Simulation summary

La2Si2O7 [P21/m] (+1.5% biaxial strain in the (001) plane) was studied in r2SCAN+D3(BJ)-ATM (remark: without LO-TO splitting), where its highest zone-center phonon equals 1017 cm⁻¹.
A sheet of NbS2 was studied in DFT (r2SCAN) (remark: without LO-TO splitting), where its highest zone-center phonon equals 390 cm⁻¹.
Within CHGNet 0.3.0 (machine-learned potential), Sr2SnMnO6 [No. 164] (remark: not the ground state; without LO-TO splitting) is found to have a highest zone-center phonon of 625 cm⁻¹.
fluorite-type strontium difluoride was studied in DFT-PBE (remark: without LO-TO splitting), where its highest zone-center phonon equals 272 cm⁻¹. Experimentally, SrF2 (Fm-3m) has a highest zone-centre phonon of 383 cm⁻¹ (fluorite, 300 K).
hcp copper was studied in DFT (r2SCAN) (remark: without LO-TO splitting), where its highest zone-center phonon equals 259 cm⁻¹.
Within MACE-MPA-0 (machine-learned potential), CoMnVS4 [No. 74] (remark: without LO-TO splitting) is found to have a highest zone-center phonon of 293 cm⁻¹.
MgCuO2 [No. 187] was studied in PET-OMat-S (machine-learned potential) (remark: without LO-TO splitting), where its highest zone-center phonon equals 546 cm⁻¹.
Within PBE+D3, Ga2PAs [No. 156] (remark: without LO-TO splitting) is found to have a highest zone-center phonon of 354 cm⁻¹.
AgO (argentic oxide) [No. 131] (-1.6% biaxial strain in the (001) plane) was studied in DFT-PBE (remark: without LO-TO splitting), where its highest zone-center phonon equals 453 cm⁻¹.
Sr2HfZrO6 [No. 225] was studied in DFT-PBE (remark: without LO-TO splitting), where its highest zone-center phonon equals 831 cm⁻¹.
Within MS2, B1 calcium monoselenide (remark: without LO-TO splitting) is found to have a highest zone-center phonon of 174 cm⁻¹. Experimentally, it has a highest zone-centre phonon of 168 cm⁻¹ (single crystal, infrared reflection).
Within SevenNet-l3i5 (machine-learned potential), RbAlSiO4 [No. 173] (remark: without LO-TO splitting) is found to have a highest zone-center phonon of 1059 cm⁻¹.
Within DFT-PBEsol, D019 Ti3Ga [No. 194] (+1.5% biaxial strain in the (0001) plane, other dimensions held) (remark: without LO-TO splitting) is found to have a highest zone-center phonon of 273 cm⁻¹.
Ca3In2 [No. 127] was studied in SevenNet-l3i5 (machine-learned potential) (remark: without LO-TO splitting), where its highest zone-center phonon equals 157 cm⁻¹.
fluorite-type cobalt disilicide (+1% uniaxial strain along [111]) was studied in DFT-PBE (remark: without LO-TO splitting), where its highest zone-center phonon equals 329 cm⁻¹.
Within SevenNet-0+D3(BJ) (machine-learned potential), Pb2HfSnO6 [No. 12] (remark: without LO-TO splitting) is found to have a highest zone-center phonon of 753 cm⁻¹.
Fe2Co3Ni3 [No. 115] was studied in MEAM (force field) (remark: without LO-TO splitting), where its highest zone-center phonon equals 301 cm⁻¹.
Within DFT-PBEsol, TiNF (titanium nitride fluoride) [No. 216] (remark: without LO-TO splitting) is found to have a highest zone-center phonon of 529 cm⁻¹.
Within PBE+D3(BJ), TiS2 (titanium disulphide) [No. 164] (+2.4% biaxial strain in the (0001) plane) (remark: without LO-TO splitting) is found to have a highest zone-center phonon of 361 cm⁻¹.
Within PET-OMAD-S+D3(BJ) (machine-learned potential), Al2TeSe [No. 186] (remark: without LO-TO splitting) is found to have a highest zone-center phonon of 444 cm⁻¹.
YSc2N3 [No. 71] (+1% uniaxial strain along [100], other dimensions held) was studied in DFT (r2SCAN) (remark: without LO-TO splitting), where its highest zone-center phonon equals 546 cm⁻¹.
Within MACE-MPA-0 (machine-learned potential), Pb2ZrTiO6 (lead zirconate titanate 50/50) [No. 38] (remark: doubtful: it relaxed to a cell whose proportions differ from the given one's by over 8%; without LO-TO splitting) is found to have a highest zone-center phonon of 786 cm⁻¹.
Within PET-OMat-S (machine-learned potential), LiLu4ScS8 [No. 216] (remark: without LO-TO splitting) is found to have a highest zone-center phonon of 335 cm⁻¹.
TiCo2Ta [No. 123] was studied in EAM (force field) (remark: not the ground state; without LO-TO splitting), where its highest zone-center phonon equals 296 cm⁻¹.
Ba4Zr3SnO12 [No. 123] (+2% biaxial strain in the (001) plane) was studied in MACE-MPA-0 (machine-learned potential) (remark: without LO-TO splitting), where its highest zone-center phonon equals 738 cm⁻¹.
Within DFT-PBEsol, LiInO2 (lithium indate) [No. 194] (remark: without LO-TO splitting) is found to have a highest zone-center phonon of 910 cm⁻¹.
monteponite (cadmium monoxide) (+1.6% uniaxial strain along [110]) was studied in DFT-PBEsol (remark: without LO-TO splitting), where its highest zone-center phonon equals 265 cm⁻¹. Experimentally, unstrained CdO (rocksalt, Fm-3m) has a highest zone-centre phonon of 262 cm⁻¹ (infrared measurements).
Within DFT (LDA), beta-TiPt (remark: without LO-TO splitting) is found to have a highest zone-center phonon of 151 cm⁻¹.
InGaAl2O6 [No. 146] (at 5 GPa) was studied in DFT-PBEsol (remark: without LO-TO splitting), where its highest zone-center phonon equals 707 cm⁻¹.
Within rigid-ion Morse (force field), anatase titanium(IV) oxide (remark: without LO-TO splitting) is found to have a highest zone-center phonon of 776 cm⁻¹. As measured, it has a highest zone-centre phonon of 639 cm⁻¹ (anatase, powder, Raman).
Within DFT-PBEsol, CaPbC2O6 [No. 148] (remark: without LO-TO splitting) is found to have a highest zone-center phonon of 1416 cm⁻¹.
HgSnSe2 [No. 166] was studied in MACE-MPA-0 (machine-learned potential) (remark: without LO-TO splitting), where its highest zone-center phonon equals 124 cm⁻¹.